- TiIrCo₂ (P4/mmm): r2SCAN meta-GGA calculated electronic band gap 0.00 eV
- ScInN2 (P4/nmm): B1WC calculated electronic band gap 1.55 eV
- ScHfGe₄ (Pm): HSE06 hybrid DFT calculated electronic band gap 0.00 eV
- LaMoN2 (P4/mmm): HSE06 hybrid DFT calculated electronic band gap 0.00 eV
- VMoIrCu (Pmmm): HSE06 hybrid DFT calculated electronic band gap 0.00 eV
- NbNi₅ (P6̄2m): HSE06 hybrid DFT calculated electronic band gap 0.00 eV
- B1 NbC: r²SCAN+rVV10 calculated electronic band gap 0.00 eV [lab value: band gap 0 eV (a metal, no gap)]
- NaVI₃ (P6₃/mmc): HSE06 hybrid DFT (remark: not the ground state) calculated electronic band gap 2.71 eV
- Sr₂ZnO₃ (Immm): HSE06 hybrid DFT calculated electronic band gap 3.75 eV
- ordered NbW₀.₅Mo₀.₅ (Fm3̄m): r2SCAN meta-GGA calculated electronic band gap 0.00 eV
- Ca2AlN4 (I4/mmm), on the lattice of Ca2AlO4: DFT (PBEsol) calculated electronic band gap 0.00 eV
- W₂B (I4/mcm), (110) biaxial strain, ε = +1.5%: DFT (PBEsol) calculated electronic band gap 0.00 eV [lab value: unstrained W2B (I4/mcm): band gap 0 eV (a metal, no gap)]
- Ta₆CN₂ (P312): HSE06 hybrid DFT calculated electronic band gap 0.00 eV
- PbSiS₂Se₂ (C2): DD-PBE0 calculated electronic band gap 1.25 eV
- PdPtAu₂Cu₂In₂ (C222): DFT (PBEsol) calculated electronic band gap 0.00 eV
- Ti₃SnH (Pm3̄m): r2SCAN meta-GGA calculated electronic band gap 0.00 eV
- ScInS₂ (R3m), (0001) biaxial strain, ε = -1.2%: DFT-LDA (remark: doubtful: the gap is so narrow that the bands may be crossed or inverted) calculated electronic band gap 0.11 eV
- AgCuZnTiSe4 (I-4): HSE12 calculated electronic band gap 1.98 eV
- CaMgVI₆ (P312), (0001) biaxial strain, ε = +2%: HSE06+D3 calculated electronic band gap 3.95 eV
- Ba₂TaSnO₆ (P4/mmm), -0.75% [110] uniaxial strain: r2SCAN meta-GGA calculated electronic band gap 0.00 eV
- ordered ZnS₀.₂₅Se₀.₅Te₀.₂₅ (Amm2): DFT-LDA calculated electronic band gap 0.53 eV
- AgCu₃ (Pmmm): DFT-LDA calculated electronic band gap 0.00 eV
- Rb₂NaLuF₆ (I4/m): DD-RSH-CAM calculated electronic band gap 13.27 eV
- ordered Sn₀.₂₅Si₀.₇₅ (R3m): HSE06 hybrid DFT calculated electronic band gap 0.69 eV